| Crystal | Symmetry | System | Functional | Remark | Result | observed |
|---|---|---|---|---|---|---|
| Rh₂CuAl₃ | Cmmm | - | r²SCAN | - | lattice constant a 4.210 Å; lattice constant b 12.70 Å; lattice constant c 2.959 Å; density 7.356 g/cm³; mean distance to the nearest neighbour 2.565 Å | - |
| NaLiZnSe2 | P3m1 | - | mBJ | - | hole mass (harmonic mean over directions) 0.836 m_e | - |
| Hf₆CNO | P312 | ε_[11̄00] = -4.5%, uniaxial | vdW-DF-cx | - | density of states within about 0.2 eV of the Fermi level 0.694 states/eV per atom | - |
| ordered BeSe₀.₅Te₀.₅ | I4̄2d | (100) in-plane biaxial strain of +1.5% | r²SCAN | - | lattice constant c 10.97 Å; density 4.625 g/cm³; mean distance to the nearest neighbour 2.316 Å; shortest distance from Te to its first shell of neighbours 2.444 Å; longest distance from Te to its first shell of neighbours 2.449 Å; strain normal to the (100) plane -1.167 % | - |
| Ti₄ZrN₄ | I4/m | - | TM | doubtful: it includes the strain energy of another functional's geometry | energy of formation -1.69 eV/atom | - |
| MgCd3S4 | C2/m | on the lattice of MgCd3Se4 | HSE06 | - | calculated band gap 1.79 eV | - |
| TiCo₂Pt | Cmmm | - | r²SCAN | doubtful | density of states within about 0.4 eV of the Fermi level 0.526 states/eV per atom; spin polarisation near the Fermi level -82.40 %; largest spin moment on one atom 1.413 μB | - |
| CaAuBi | P63mc | - | SevenNet-l3i5 (machine-learned potential) | without LO-TO splitting | top optical phonon 132 cm-1 | - |
| ordered Ga₀.₆Al₀.₄Bi | I4̄m2 | - | r2SCAN+SOC | - | energy of formation 0.02 eV/atom | - |
| Co2HfGa | P4/mmm | +3% biaxial strain in the (001) plane | HSE06 | doubtful: the cells may be in different spin or electronic states, so their differences needn't come from the stated change | energy relative to the unstrained cell -206.7 meV/atom | - |
| SiC | Imm2 | - | PET-MAD-S 1.6 (machine-learned potential) | - | lowest optical phonon at the zone centre (negative if imaginary) 333.3 cm⁻¹; mean lattice thermal conductivity at 300 K 227.2 W/(m K); mean lattice thermal conductivity at 300 K with a single isotope of each element 242.6 W/(m K) | SiC (hexagonal (listed as wurtzite), P63mc): thermal conductivity = 4.9 W/(cm K), or 490 W/(m K) |
| LaNbO4 | I41/a | -3% uniaxial strain along [001] | r²SCAN | - | volume 13.9 Å³/atom | unstrained LaNbO4 (C2/c): volume = 13.85 Å³/atom (diffraction) |
| TiRuAl₄ | Cmmm | - | PBEsol | - | lowest optical phonon at the zone centre (negative if imaginary) 63.38 cm⁻¹ | - |
| TiSHBr | R3m | - | DD-r2SCANH | - | calculated band gap 1.96 eV | - |
| kesterite-type Cu₂ZnSnSe₄ | - | (001) in-plane biaxial strain of -1% | PBEsol | - | energy relative to the unstrained cell 1.029 meV/atom; mean in-plane stress, positive in tension -0.738 GPa | - |
| In₂Al₃GaAs₄Sb₂ | Cm | - | PBEsol | - | energy of formation -0.20 eV/atom | - |
| CaTiF₅ | C2/c | - | LDA | - | largest spin moment on one atom 0.799 μB | - |
| Ag₂Rh₅ | I4/mmm | ε_[001] = +3%, uniaxial | optB88-vdW | - | density of states within about 0.2 eV of the Fermi level 1.186 states/eV per atom | - |
| Pb₃Sn₃Se₂Te₄ | C2/m | - | HISS | - | calculated band gap 0.53 eV | - |
| LaCuN | P42/mmc | - | rSCAN | doubtful: it includes the strain energy of another functional's geometry | energy of formation -0.75 eV/atom | - |
| Pb₄CdSTe₄ | R3̄m | - | TPSS | - | calculated band gap 0.61 eV | - |
| ZrSn₂S₃Se₃ | R3 | - | rVV10 | doubtful | mean electron mass 0.59 m_e | - |
| Zr2Cu2Ag2InAl | P-4m2 | - | PBEsol | - | volume 16.8 Å³/atom | - |
| SnGeSi | P3̄m1 | - | GFN1-xTB (tight binding) | - | volume 26.0 Å³/atom | - |
| YCrF₆ | R3̄ | (0001) in-plane biaxial strain of -4.5% | PET-OMat-S (machine-learned potential) | without LO-TO splitting | top optical phonon 598 cm-1 | - |
| AuCdGaTe₃ | Cm | - | r²SCAN | - | shear modulus (Hill average) 17.05 GPa; Young's modulus (Hill average) 45.68 GPa; Poisson's ratio (Hill average) 0.340; longitudinal speed of sound in a polycrystal 3.258 km/s; transverse speed of sound in a polycrystal 1.604 km/s; elastic Debye temperature 169.2 K | - |
| FeAs₂ | Pnnm | - | PBEsol | - | lowest optical phonon at the zone centre (negative if imaginary) 129.2 cm⁻¹ | - |
| LaBrI₂ | P2₁/m | - | PBEsol | - | energy of formation -1.92 eV/atom | - |
| ordered In₀.₈Al₀.₂N | Imm2 | ε_[010] = +2.4%, uniaxial | SevenNet-l3i5 (machine-learned potential) | - | lowest optical phonon at the zone centre (negative if imaginary) 80.84 cm⁻¹ | - |
| HgGeF₆ | R3̄ | - | r²SCAN | - | energy of formation -2.27 eV/atom | - |
| NaSr₂LaSe₄ | P2/m | - | vdW-DF | - | volume 31.3 Å³/atom | - |
| TiNbWAl | P4mm | at 7.5 GPa | r²SCAN | - | volume 15.8 Å³/atom | - |